First-principles data

Within HSE06, BaCuSeF (space group P4/nmm, No. 129) is found to have a computed band gap of 2.60 eV. In the lab, it shows a band gap of 3.0 eV (optical measurement).
Li2BaMnV2O8 (space group P-3, No. 147) was studied in PBEsol, where its largest spin moment on one atom equals 4.053 μB.
Within r²SCAN, a substitutional S impurity at the As site (S_As) in KLi2As (space group R-3m, No. 166) (1-in-16 replacement) is found to have a lattice constant a of 4.410 Å, a lattice constant c of 16.97 Å, a mean distance from the doped site to its 6 nearest neighbours of 2.549 Å and a change in volume per atom of 0.661 %.
Within MS-B86bl, the (11-20) facet of Ti2PtCuAl2 (space group P-6m2, No. 187) (4.3-Å-thick slab) is found to have a density of states within about 0.2 eV of the Fermi level of 1.373 states/eV per atom.
Within LDA, TiFe2In (space group P4/mmm, No. 123) is found to have a magnetic moment of 0.16 μB per atom.
Within PBEsol+DMFT, CrPd4 (space group I4/m, No. 87) (remark: not the ground state) is found to have a largest lasting moment of a d shell in the paramagnet of 4.196 μB and a largest instantaneous moment of a d shell of 4.308 μB.
Mn3N2 (space group R-3c, No. 167) was studied in r²SCAN, where its lattice constant a equals 4.981 Å, its lattice constant c equals 14.02 Å, its density equals 6.375 g/cm³, its mean distance to the nearest neighbour equals 1.984 Å and its shortest distance between two atoms equals 1.984 Å.
Within r2SCAN+rVV10, Ta2CrRu (space group Fm-3m) is found to have a density of states within about 0.4 eV of the Fermi level of 0.310 states/eV per atom.
Within AM05, Al5P2Sb3 (space group I-4m2, No. 119) is found to have a computed widest gap near the Fermi level of 0.696 eV and a computed gap between filled and empty levels of 0.696 eV.
Cd substituting for Zn in ZnTiSiO5 (space group Cc) (1 in 4) was studied in HSE06, where its lattice constant a equals 7.033 Å, its lattice constant b equals 8.208 Å, its lattice constant c equals 7.249 Å, its mean distance from the doped site to its 4 nearest neighbours equals 2.257 Å and its change in volume per atom equals 0.204 %.
Within PBEsol, Ba6Mg6In4GaGe (space group P-62m, No. 189) is found to have a formation energy of -0.31 eV per atom.
The (10-10) facet of RuIr (space group P-3m1, No. 164) (7.0-Å-thick slab) was studied in r2SCAN+rVV10 (remark: doubtful: it includes the strain energy of another functional's geometry), where its surface energy equals 3.26 J/m².